Compound & Space group & System & experiment & Functional & Result \\
\hline
BaMnOsO$_{6}$ & P312, trigonal & ε$_{biax}$ = -4.5% in the (0001) plane, all other strains zero & - & r2SCAN meta-GGA & largest single-site spin moment (m$_{max}$) 2.770 μB; strain energy 62.62 meV atom⁻¹; average in-plane stress (tensile positive) -16.38 GPa \\
NdSb$_{2}$O$_{4}$Cl & P4/mmm, tetragonal & - & - & N12 & largest single-site spin moment (m$_{max}$) 2.887 μB \\
CrB2 & Cmmm & spins up-up-down-down & CrB2 (hexagonal C32 (AlB2-type), P6/mmm): ordered moment 0.5 μB (single crystal, for Cr, neutron scattering) & MGGAC & largest single-site spin moment (m$_{max}$) 2.132 μB \\
CrHfF$_{6}$ & I4/mmm, tetragonal & at 9 gigapascals & - & CAM-B3LYP & largest single-site spin moment (m$_{max}$) 3.723 μB \\